DFT results

PET-OMAD-S (machine-learned potential) run on Si₅Sn₃ [C2/c, monoclinic] (remark: without LO-TO splitting) finished: top optical phonon = 464 cm⁻¹
DFT (PBE) run on tungsten dinitride [P6₃/mmc, hexagonal], uniaxial [0001] strain of -1.2% (remark: without LO-TO splitting) finished: top optical phonon = 1137 cm⁻¹
DFT (PBEsol) run on Ge₃Si₅ [P3m1, trigonal] (remark: without LO-TO splitting) finished: top optical phonon = 482 cm⁻¹
WC run on HIKNa [P4mm, tetragonal] (remark: without LO-TO splitting) finished: top optical phonon = 760 cm⁻¹
SevenNet-0+D3(BJ) (machine-learned potential) run on GaInO₆Y₂ [P6̄m2, hexagonal] (remark: without LO-TO splitting) finished: top optical phonon = 682 cm⁻¹
DFT (PBE) run on CuOScSe [Pmm2, orthorhombic] (remark: without LO-TO splitting) finished: top optical phonon = 414 cm⁻¹
PET-OMat-S (machine-learned potential) run on Ru4Pt [I4/mmm] (remark: without LO-TO splitting) finished: top optical phonon = 234 cm⁻¹
MACE-MPA-0 (machine-learned potential) run on CuFe₂O₆Sr₃ [P4/mmm, tetragonal] (remark: without LO-TO splitting) finished: top optical phonon = 422 cm⁻¹
MACE-MPA-0 (machine-learned potential) run on wurtzite gallium(III) arsenide [P6₃mc, hexagonal], under biaxial strain of -1% in the (101̄0) plane (remark: without LO-TO splitting) finished: top optical phonon = 249 cm⁻¹ [observed: GaAs (P63mc): highest zone-centre phonon = 267 cm⁻¹ (nanostructure, Raman scattering at room temperature)]
r2SCAN meta-GGA run on AuCu3-type YSn3 [Pm-3m] (remark: without LO-TO splitting) finished: top optical phonon = 147 cm⁻¹
MACE-MPA-0 (machine-learned potential) run on Ge₃Hf₂O₁₀ [C2/m, monoclinic] (remark: without LO-TO splitting) finished: top optical phonon = 756 cm⁻¹
MACE-MPA-0 (machine-learned potential) run on Al₁₀NbW [P312, trigonal] (remark: without LO-TO splitting) finished: top optical phonon = 346 cm⁻¹
SevenNet-0 (machine-learned potential) run on Ti₂V [P6̄m2, hexagonal] (remark: without LO-TO splitting) finished: top optical phonon = 132 cm⁻¹
rigid-ion Morse (force field) run on ZnSiO3 [Cm] (remark: without LO-TO splitting) finished: top optical phonon = 961 cm⁻¹
DFT (PBEsol) run on TiZn [Pm-3m], at 9 GPa (remark: without LO-TO splitting) finished: top optical phonon = 261 cm⁻¹
MACE-MPA-0 (machine-learned potential) run on magnesium tin nitride [P3m1, trigonal] (remark: without LO-TO splitting) finished: top optical phonon = 631 cm⁻¹
r2SCAN meta-GGA run on Sb₂SeTe₂, sheet, biaxially strained in plane by +1.2% (remark: without LO-TO splitting) finished: top optical phonon = 181 cm⁻¹
SevenNet-l3i5 (machine-learned potential) run on CoCu [Pm3̄m, cubic] (remark: without LO-TO splitting) finished: top optical phonon = 279 cm⁻¹
DFT (PBE) run on MoSeTe, sheet, biaxially strained in plane by +1% (remark: without LO-TO splitting) finished: top optical phonon = 313 cm⁻¹
GFN1-xTB (tight binding) run on MoS₄W [P6̄m2, hexagonal], uniaxial [0001] strain of +1.5% (remark: doubtful: it relaxed to a cell whose proportions differ from the given one's by over 8%; without LO-TO splitting) finished: top optical phonon = 444 cm⁻¹
DFT (PBE) run on CdTe₂Zn [R3m, rhombohedral] (remark: without LO-TO splitting) finished: top optical phonon = 166 cm⁻¹
DFT (PBEsol) run on Ge₂SiTa [P4̄m2, tetragonal] (remark: without LO-TO splitting) finished: top optical phonon = 325 cm⁻¹
PET-OMat-S (machine-learned potential) run on Al₅Mo₃Ru₃ [Cm, monoclinic] (remark: without LO-TO splitting) finished: top optical phonon = 364 cm⁻¹
DFT-LDA run on TiAsCl [P3m1], +3% biaxial strain in the (0001) plane (remark: without LO-TO splitting) finished: top optical phonon = 317 cm⁻¹